Computed values

We ran PET-OMat-S (machine-learned potential) on AgCa$_2$NaBr$_6$ in R3, #146 and found that its formation energy is -1.73 eV/atom. We ran GGA-PBEsol on Cd2Zn3S4Te in R3m (remark: without LO-TO splitting) and found that its highest zone-center phonon is 328 cm-1. We ran DD-RSH-CAM on Ca4H6BrCl in C2/m (-0.75% biaxial strain in the (010) plane) and found that its theoretical band gap is 3.41 eV. We ran GGA-PBEsol on alpha-ThSi2-type LaGe$_2$ in I4$_1$/amd, #141 and found that its lowest optical phonon at the zone centre (negative if imaginary) is 56.15 cm⁻¹. We ran PBE0 on Cu$_2$GeO$_3$ in Cc, #9 and found that its theoretical band gap is 2.29 eV. When Cr3Si-type NiV$_3$ is calculated with r²SCAN, the electron-phonon coupling constant λ is 0.865 and the electrons' mean free path at 300 K is 1.772 nm. When MoWSi$_4$ in P4/mmm, #123 is calculated with GGA-PBEsol, the formation energy is -0.53 eV/atom. We ran MACE-MPA-0 (machine-learned potential) on SrAgCu2 in R-3m and found that its shear modulus (Hill average) is 17.05 GPa, its Young's modulus (Hill average) is 45.28 GPa, its elastic constant C11 is 93.81 GPa, its elastic constant C12 is 55.76 GPa, its elastic constant C13 is 14.09 GPa and its elastic constant C33 is 62.99 GPa. We ran PET-MAD-S 1.6 (machine-learned potential) on SnInLa$_2$ in P4/mmm, #123 and found that its elastic constant C11 is 61.53 GPa, its elastic constant C12 is 69.84 GPa, its elastic constant C13 is 32.26 GPa, its elastic constant C33 is 55.85 GPa and its elastic constant C44 is 19.85 GPa. We ran HSE on AlGa$_2$InP$_2$As$_2$ in Cm, #8 and found that its volume is 22.9 Å³/atom. When BiRb$_2$CsF$_6$ in R3, #146 ((0001) plane strained biaxially by -0.5%) is calculated with r²SCAN, the strain normal to the (0001) plane is 0.904 %. We ran GGA-PBEsol on Cs2ZnF4 in I4/mmm (remark: without LO-TO splitting) and found that its highest zone-center phonon is 377 cm-1. We ran AM05 on Zn$_3$MgS$_2$Se$_2$ in R3m, #160 and found that its formation energy is -0.84 eV/atom. When In$_2$AuPd in Fm$\bar{3}$m, #225 is calculated with GGA-PBEsol, the density of states within about 0.2 eV of the Fermi level is 0.252 states/eV per atom and the mean Fermi velocity is 10.99 10⁵ m/s. We ran GGA-PBEsol on V2IrC in R3m (-0.5% uniaxial strain along [11-20]) and found that its volume is 11.2 Å³/atom. When IrTaSi in F$\bar{4}$3m, #216 is calculated with rev-vdW-DF2, the volume is 17.4 Å³/atom. Experiment gives IrTaSi (Pnma) a volume of 14.64 Å³/atom (diffraction). When HPbSeCl in C2/m is calculated with r²SCAN+rVV10, the density is 5.514 g/cm³, the mean distance to the nearest neighbour is 2.115 Å, the lattice constant a is 11.06 Å, the lattice constant b is 4.284 Å, the lattice constant c is 9.025 Å and the β of the conventional cell is 114.7 °. We ran r²SCAN on MoHf$_2$Zr in P4/mmm, #123 (fixed ZrTi$_2$Mo cell) and found that its theoretical band gap is 0.00 eV. When Sn$_2$ZrGeO$_8$ in I$\bar{4}$, #82 is calculated with PBEsol0, the theoretical smallest direct gap is 5.005 eV. When VTe$_2$ in P6$_3$mc, #186 is calculated with r²SCAN+D3(BJ), the lowest optical phonon at the zone centre (negative if imaginary) is -87.99 cm⁻¹. We ran GGA-PBEsol on Ag$_2$Te$_2$Se in C2/m, #12 and found that its density of states within about 0.2 eV of the Fermi level is 0.548 states/eV per atom. We ran r²SCAN on PdRb$_2$SSe in Imm2, #44 and found that its volume is 28.0 Å³/atom. We ran r²SCAN on AlGaS$_2$Se in Cm, #8 ((100) plane strained biaxially by +1%) and found that its theoretical smallest direct gap is 2.495 eV. We ran GGA-PBEsol on AgAuBi2O4 in C2/m and found that its longitudinal speed of sound in a polycrystal is 3.137 km/s, its transverse speed of sound in a polycrystal is 1.445 km/s and its elastic Debye temperature is 185.8 K. When AuGeP in P3m1, #156 is calculated with LDA, the density of states within about 0.2 eV of the Fermi level is 0.403 states/eV per atom and the mean Fermi velocity is 9.806 10⁵ m/s. We ran GGA-PBEsol on CGeSi$_4$ in P3m1, #156 and found that its density of states within about 0.2 eV of the Fermi level is 0.152 states/eV per atom, its shear modulus (Hill average) is 52.45 GPa, its Young's modulus (Hill average) is 133.4 GPa, its elastic constant C11 is 146.7 GPa, its elastic constant C12 is 57.87 GPa and its elastic constant C13 is 60.63 GPa. When Cu$_4$Si in I4/m, #87 is calculated with HSE, the volume is 12.0 Å³/atom. We ran r²SCAN+rVV10 on InNaGeO$_4$ in I$\bar{4}$, #82 (remark: doubtful) and found that its hole mass (harmonic mean over directions) is 4.671 m_e. We ran MACE-MPA-0 (machine-learned potential) on Ta3N2 in R-3c and found that its elastic constant C44 is 105.2 GPa, its Poisson's ratio (Hill average) is 0.338, its longitudinal speed of sound in a polycrystal is 5.396 km/s, its transverse speed of sound in a polycrystal is 2.668 km/s and its elastic Debye temperature is 386.8 K. We ran PET-OMAD-S (machine-learned potential) on Ca$_2$PI in R3m, #160 and found that its bulk modulus is 33 GPa. When AlZr$_2$ in I4/mcm, #140 (uniaxially strained by +1.5% along [100]) is calculated with r²SCAN, the density of states within about 0.2 eV of the Fermi level is 1.059 states/eV per atom, the energy relative to the unstrained cell is 1.207 meV/atom and the uniaxial stress, positive in tension is 1.294 GPa. We ran r²SCAN on Bi$_6$ZrHf$_2$Ca$_3$ in C2/m, #12 and found that its mean distance from Zr to its 6 nearest neighbours is 3.022 Å and its mean distance from Hf to its 6 nearest neighbours is 3.001 Å.